Experimentally, Te (P3121) has a volume of 33.94 Å³/atom (diffraction). According to DFT (LDA), trigonal Te (P3121) has an atomic volume of 31.0 Å³ per atom. Measurements on Cs2KAgF6 (Fm-3m) find a volume of 19.31 Å³/atom (diffraction). According to WC, Cs2KAgF6 (Fm-3m) has an atomic volume of 19.4 Å³ per atom.